[GGA-PBE] GdScO3 [P-3m1], 4 + 4 superlattice: mean atomic volume = 13 Å³ per atom; vs experiment: GdScO3 (Pnma): volume 12.47 Å³/atom (diffraction)
[HSE] S2Sn, two-dimensional structure, two layers, turned 180°, S over Sn: computed band-gap energy = 2.3 eV
[PET-OMAD-S (machine-learned potential)] orthorhombic Ga4NP3 [Amm2]: enthalpy of formation = -0.3 eV/atom
[PET-OMat-S (machine-learned potential)] orthorhombic CdHgSTe [Pmm2]: mean atomic volume = 31 Å³ per atom
[PET-OMAD-S (machine-learned potential)] tetragonal CHf4N [I-4m2]: C44 = 83.84 GPa, max. Γ phonon freq. (computed cell) = 614.0 cm^-1
[GGA-PBEsol] trigonal GaIn2P3 [P3m1]: me* = 0.07 m_0
[GGA-PBE] CoCuIn [P3m1]: enthalpy of formation = 0.4 eV/atom
[r²SCAN] hexagonal CuS2Ta [P6_3mc]: electronic density of states near the Fermi level (within about 0.4 eV) = 0.044 states/eV per atom
[GGA-PBEsol] rhombohedral O6TeW [R-3], 1 + 1 superlattice: enthalpy of formation = -1.5 eV/atom
[r²SCAN] CaAl2PbSi [P3m1]: electronic density of states near the Fermi level (within about 0.4 eV) = 0.217 states/eV per atom
[DFT-LDA] WSe2, sheet, two layers, turned 180°, Se over a hollow: interlayer binding energy Eb of the two sheets = 0.156 J/m2
[r2SCAN+D3(BJ)] CsAgO [Cmcm]: mean atomic volume = 29 Å³ per atom; vs experiment: CsAgO (I4/m): volume 27.01 Å³/atom (diffraction)
[HSE] BiSbTe3, two-dimensional structure: computed minimum direct band gap = 1.375 eV
[DFT-LDA] NbSSe, two-dimensional structure (remark: doubtful): work function = 6.0 eV
[r²SCAN] trigonal Ge3Sn [P3m1]: electronic density of states near the Fermi level (within about 0.4 eV) = 0.077 states/eV per atom
[GGA-PBE] TaV [Cmmm], 1 + 1 superlattice: electronic density of states near the Fermi level (within about 0.4 eV) = 1.547 states/eV per atom, unscreened plasma energy averaged over polarisation directions = 7.558 eV, orientationally averaged ρλ figure of merit = 4.106 10⁻¹⁶ Ω m²
[DFT-LDA] STeW, two-dimensional structure, two layers, turned 180°, S over W (remark: doubtful): ionization energy = 3.5 eV
[GGA-PBEsol] MoSSe, two-dimensional structure, two layers, parallel, Se over Mo (remark: doubtful): ionization energy = 5.9 eV
[rev-vdW-DF2] monoclinic NbS4Se4TaW2 [Pm], 2 + 2 superlattice: electronic density of states near the Fermi level (within about 0.4 eV) = 0.440 states/eV per atom
[GGA-PBEsol] hexagonal Ag2AsBa2Bi [P-6m2], 1 + 1 superlattice: electronic density of states near the Fermi level (within about 0.4 eV) = 0.108 states/eV per atom, shear modulus (VRH average) = 26.68 GPa, VRH-averaged elastic modulus E = 66.82 GPa, max. Γ phonon freq. (computed cell) = 156.8 cm^-1, Poisson's ratio (Voigt–Reuss–Hill average) = 0.252, longitudinal wave speed cL in a polycrystal = 3.325 km/s
[PBE+D3(BJ)] NbSe2, two-dimensional structure, two layers, turned 180°, Se over Nb: lattice constant a = 3.423 angstrom, mean nearest-neighbour (NN) spacing = 2.594 angstrom, distance between the outermost atomic planes = 9.705 angstrom, center-to-center interlayer distance = 6.334 angstrom
[GGA-PBE] monoclinic Pb2SSe3Sn2 [Pm], 2 + 2 superlattice: me* = 0.24 m_0
[MACE-MPA-0 (machine-learned potential)] trigonal CHfMo2N3Ti [P3m1], 2 + 2 superlattice: enthalpy of formation = -0.7 eV/atom
[r²SCAN] orthorhombic TaTiW [Imma]: mean atomic volume = 17 Å³ per atom